Simulation summary

Experimentally, NiAl (Pm-3m) has a density of 5.9 g/cm³ (298 K). With PBEsol, we obtain for NiAl [Pmmn] a theoretical density of 5.835 g/cm³, an average nearest-neighbor distance of 2.442 Å, a length of lattice vector a of 2.698 Å, a lattice parameter b of 3.589 Å, a cell parameter along the c axis of 5.036 Å and an average distance from the Al site to its 6 nearest neighbors of 2.468 Å.
Calculations on In3SiCN3 [Pm] with PBEsol yield an E_f of -0.1 eV per atom.
Calculations on CaPd2Ag4 [I4/mmm] with PBEsol yield a volume per atom of 18 Å3/atom.
Calculations on InGaAl2Sb4 [Amm2] with TASK yield an effective mass of electrons of 0.10 m_e.
With HSE06, we obtain for NaCrTiS4 [Cm] (under 2.5 GPa) a longest Cr–X distance (X = first-shell neighbor) of 2.411 Å and a volumetric change of -5.343 %.
With PBEsol, we obtain for SrLuAuSTe2 [Cmcm] (remark: doubtful) a mean high-frequency relative permittivity of 10.40 and a direction-averaged n(0) of 3.225.
When CuGaO2 (R-3m) is measured, the highest zone-centre phonon is 729 cm⁻¹ (rhombohedral delafossite, Raman spectroscopy). With r2SCAN, we obtain for delafossite CuGaO2 [R-3m] (remark: without LO-TO splitting) a highest Γ-point phonon frequency of 727 cm-1.
With vdW-DF2, we obtain for V3TiC2Ge2 [P3m1] an E_f of -0.5 eV per atom.
With LDA, we obtain for CaRh3SiGe [P-6m2] an E_f of -0.8 eV per atom.
With LDA, we obtain for HfV3N4 [Pmm2] a density of states within about 0.2 eV of the Fermi energy of 0.542 states/eV per atom.
In experiments on AlN (P63mc), the thermal conductivity is 170 W/(m K) (packaging ceramic). With PET-OMAD-S (machine-learned potential), we obtain for cubic AlN [F-43m] a lattice thermal conductivity at 300 K, averaged over x, y and z of 302.1 W m⁻¹ K⁻¹ and an average lattice thermal conductivity of the isotopically pure crystal at 300 K of 302.6 W m⁻¹ K⁻¹.
Calculations on CaCd4Se4Te [Cm] with SevenNet-l3i5 (machine-learned potential) (remark: doubtful: the cell and its end members may not have kept one structure) yield a mixing energy relative to Ca5Se4Te and Cd5Se4Te in the I4/m structure of 2.891 meV/atom.
With PET-OMat-S (machine-learned potential), we obtain for LaTaGe [P4/nmm] an E_f of -0.5 eV per atom.
With r²SCAN+rVV10, we obtain for ZrMnAu4 [C2/m] a volume per atom of 18 Å3/atom.
With B3LYP, we obtain for MgCd3Hg2S6 [P3m1] (+1.6% uniaxial deformation along [11-20]) (remark: without LO-TO splitting) a highest Γ-point phonon frequency of 355 cm-1.
With LDA, we obtain for Ag2SnSTe2 [Cmc21] an E_f of -0.1 eV per atom.